Calculated properties

According to rVV10, Se₅Ta (Cmcm, No. 63) (remark: without LO-TO splitting) has a highest optical phonon frequency at Γ of 282 1/cm.
According to HSE06, ordered Ta₀.₅Nb₀.₅W₃ (P4/mmm, No. 123) (remark: without LO-TO splitting) has a highest optical phonon frequency at Γ of 265 1/cm.
According to PBEsol, ordered Cd₀.₅Zn₀.₅S₀.₅Se₀.₅ (P6₃mc, No. 186) has a C33 of 109.7 GPa, a C44 of 18.45 GPa, an isotropic Poisson ratio (VRH) of 0.345, a polycrystalline P-wave velocity of 4.248 km s⁻¹, a polycrystalline transverse sound velocity of 2.069 km s⁻¹ and an elastic Debye temperature θD of 241.3 K.
At the N12 level, AuCa₂P (R3m, No. 160) (remark: doubtful) shows an average electronic part of the relative permittivity of 11.38 and a mean long-wavelength refractive index of 3.373.
At the r2SCAN level, CrTa₂ (I4/mmm, No. 139) (under uniaxial strain of +0.5% in the [110] direction) shows a unit-cell parameter a of 3.125 angstrom, a c lattice constant of 9.725 angstrom, a calculated density of 14.48 g/cm^3, a mean NN distance of 2.663 angstrom, a minimum distance from Ta to its nearest neighbors of 2.663 angstrom and a maximum first-shell bond length around tantalum of 3.362 angstrom.
At the BLYP level, CrN₄NbV₂ (C2/m, No. 12) shows a density of electronic states g(E) within roughly 0.2 eV on either side of the Fermi level of 0.519 states/eV per atom, a spin polarization ratio near the Fermi energy of 9.73 % and a largest atomic spin magnetic moment of 2.187 Bohr magnetons.
According to r2SCAN, As₃Ir₄MnY₂ (P4̄m2, No. 115) (remark: not the ground state) has a density of electronic states g(E) within roughly 0.2 eV on either side of the Fermi level of 0.436 states/eV per atom, a spin polarization ratio near the Fermi energy of -31.81 % and a largest atomic spin magnetic moment of 3.575 Bohr magnetons.
At the HSE06 level, CaInIr (Pnma, No. 62) shows a lowest ω_opt(Γ) (< 0 if imaginary) of 54.25 1/cm.
At the HSE06 level, titanium(IV) oxide (TiO₂) (Pnma, No. 62) shows a calculated VBM–CBM gap of 4.78 eV. As measured, TiO2 (anatase, I41/amd) has a band gap of 3.2 eV (bulk value).
According to PBEsol, Nb₂TaW₅ (Amm2, No. 38) has a volume of 16.3 Å³/atom.
At the MGGAC level, bismuth trisulfide (Bi₂S₃) (P31c, No. 159) (ε_biax = +0.8% in the (0001) plane) shows a calculated VBM–CBM gap of 1.70 eV. When unstrained Bi2S3 (orthorhombic, Pnma) is measured, the band gap is 1.3 eV.
According to BLYP+D3, CdZnSiO4 (P2/m) has a calculated Eg (direct) of 1.613 eV.
According to r2SCAN, NiSc₃ (Cmcm, No. 63) has a calculated VBM–CBM gap of 0.00 eV.
According to r2SCAN, CrC (Fm-3m) (-3% biaxial strain in the (001) plane, other dimensions held) (remark: doubtful) has a spin polarization ratio near the Fermi energy of 66.23 %, an energy difference ΔE with respect to the unstrained lattice of 34.14 meV per atom and an average in-plane stress (tensile positive) of -22.10 GPa.
At the MACE-MPA-0 (machine-learned potential) level, Fe₇Pb (I4/mmm, No. 139) shows a Voigt–Reuss–Hill shear modulus of 57.99 GPa, an E_VRH of 154.4 GPa, a C11 of 240.8 GPa, a C12 of 76.60 GPa, a C13 of 135.3 GPa and a C33 of 194.8 GPa.
At the CHGNet 0.3.0+D3(BJ) (machine-learned potential) level, CH3SiNO (Pnma) (+2% biaxial strain in the (001) plane) (remark: doubtful: it relaxed to a cell whose proportions differ from the given one's by over 8%) shows an energy difference ΔE with respect to the unstrained lattice of 0.541 meV per atom and an average in-plane stress (tensile positive) of 0.280 GPa.
According to HISS, Mn₂Ni₄PdPt (Pmmm, No. 47) (ε_biax = +1.5% in the (001) plane) has a calculated VBM–CBM gap of 0.00 eV.
At the HSE06 level, pyrochlore bismuth tin oxide (Fd3̄m, No. 227) (ε_biax = +1% in the (110) plane) shows a calculated Eg (direct) of 4.194 eV, an energy difference ΔE with respect to the unstrained lattice of 2.345 meV per atom and an average in-plane stress (tensile positive) of 2.952 GPa.
According to HSE06, IrRh₇ (Fm3̄m, No. 225) has a heat of formation of 0.00 eV/atom.
According to HSE06, weberite-type Ag₂O₇Te₂ (ε_biax = +1.5% in the (001) plane) (remark: doubtful) has a calculated Eg (direct) of 0.534 eV.
According to HSE06, AsHgSbSr₂ (Cmc2₁, No. 36) has a calculated VBM–CBM gap of 0.46 eV.
At the PET-OMAD-S (machine-learned potential) level, In4Al3N4Sb3 (R3m) (remark: without LO-TO splitting) shows a highest optical phonon frequency at Γ of 727 1/cm.
According to PBEsol, Sc3ZnS (Cmcm) has a volume of 19.4 Å³/atom.
According to HSE06, bismuth orthoniobate (BiNbO₄) (Cmc2₁, No. 36) has a calculated Eg (direct) of 3.934 eV. Experiment gives BiNbO4 (P-1) a band gap of 3.36 eV (powder, diffuse reflectance).
At the PET-MAD-S 1.6 (machine-learned potential) level, As₃CsHgZn₃ (Pmm2, No. 25) shows a lowest ω_opt(Γ) (< 0 if imaginary) of -54.60 1/cm.
According to B3PW91, C₄Cl₄S₃ (P1̄, No. 2) (under 2 GPa pressure) has a calculated VBM–CBM gap of 3.30 eV.
According to PBEsol+DMFT, Co₂Lu₃Zn (P4/mmm, No. 123) has a largest screened d-shell local moment in the paramagnetic phase of 0.310 Bohr magnetons, a largest instantaneous d-shell moment m_inst of 1.457 Bohr magnetons and a ratio of the quasiparticle effective mass to the band mass of 1.567.
At the LDA level, C₉H₅N (P1̄, No. 2) shows a directionally averaged hole effective mass (harmonic mean) of 3.019 m₀.
According to MACE-MPA-0 (machine-learned potential), ordered Sn₀.₇₅Ge₀.₂₅O₂ (Immm, No. 71) (-2.4% (001) biaxial strain, out-of-plane dimension fixed) has an energy difference ΔE with respect to the unstrained lattice of 24.19 meV per atom and an average in-plane stress (tensile positive) of -14.57 GPa.
According to PBEsol+DMFT, AgCo₈Ni (P3m1, No. 156) (ε_biax = +1% in the (112̄0) plane) has a largest screened d-shell local moment in the paramagnetic phase of 0.915 Bohr magnetons, a largest instantaneous d-shell moment m_inst of 1.651 Bohr magnetons and a ratio of the quasiparticle effective mass to the band mass of 2.268.
According to rVV10, NiTa2Cl12 (P-1) (-3.6% uniaxial strain along [100], other dimensions held) has a largest atomic spin magnetic moment of 1.463 Bohr magnetons, an energy difference ΔE with respect to the unstrained lattice of 5.011 meV per atom and a uniaxial stress (tension positive) of -2.014 GPa.
At the r2SCAN level, Ag₂S₂SeSi (Imm2, No. 44) shows a calculated Eg (direct) of 0.937 eV.